cubic In₂Ir₂Lu₃Dy₅ [No. 216] by r2SCAN (remark: 4f levels left out) -> theoretical energy gap 0.00 eV
CuTcO4 [I-4] by HSE06 -> theoretical energy gap 1.94 eV
monoclinic ordered Ga₀.₅Al₀.₅BO₃ [No. 13] by HSE06 -> theoretical energy gap 7.01 eV
monoclinic Pa₂ThKO₃N₃ [No. 12] by r2SCAN+rVV10 -> theoretical energy gap 1.94 eV
tetragonal ordered Mn₂In₀.₅Al₂.₅ [No. 129] by r2SCAN -> theoretical energy gap 0.00 eV
hexagonal ordered MgSe₀.₅S₀.₅ [No. 187] by HSE06 -> theoretical energy gap 3.61 eV
rhombohedral Ta₆Zn₃N₄ [No. 166] by r2SCAN -> theoretical energy gap 0.00 eV
monoclinic AlCd₂LiS₄ [No. 4] by HSE06 -> theoretical energy gap 2.97 eV
tetragonal SiSe₂ [No. 88] by HSE06 -> theoretical energy gap 3.31 eV [expt.: SiSe2 (phase not stated): band gap = 2.4 eV]
AcSc14Te15 [P63/mcm] by r2SCAN+rVV10 -> theoretical energy gap 0.00 eV
monoclinic ordered Ge₀.₅Si₀.₅O₂ [No. 5] by HSE06 -> theoretical energy gap 6.25 eV
monoclinic Ga₈Ac₁₆AsN₂₃ [No. 3] by HSE06 -> theoretical energy gap 2.03 eV
PdAl2F8 [C2/m] by HSE06 -> theoretical energy gap 3.88 eV
cubic Sn₂K₂O₃ by HSE06 with spin-orbit coupling -> theoretical energy gap 1.74 eV
MgAs2 [I4122] by HSE06 -> theoretical energy gap 1.49 eV
MoB4 [R-3m] by r2SCAN -> theoretical energy gap 0.00 eV
tetragonal Ge₂NF [No. 122] by HSE06 -> theoretical energy gap 0.00 eV
TlGe3TaO9 [P-6c2] by HSE06 -> theoretical energy gap 5.34 eV
Li2Al2W3TeO16 [P1] by DD-r2SCANH with spin-orbit coupling -> theoretical energy gap 5.32 eV
monoclinic Al₃Zn₂Sb₃Te₂ [No. 5] by an optimally tuned hybrid with spin-orbit coupling -> theoretical energy gap 2.03 eV
monoclinic ordered Cs₀.₅Na₀.₅Sn₀.₂₅Si₂.₇₅As₂.₅P₀.₅ [No. 6] by HSE06 -> theoretical energy gap 1.96 eV
Re3TcGa2Al2Si4 [P4mm] by HSE06 -> theoretical energy gap 0.81 eV
rhombohedral V₂Ba₃O₈ [No. 166] by HSE06 -> theoretical energy gap 5.38 eV [expt.: band gap = 3.57 eV (powder, UV-vis diffuse reflectance)]
BiGeTe3 [C2/m] by HSE06 with spin-orbit coupling -> theoretical energy gap 0.25 eV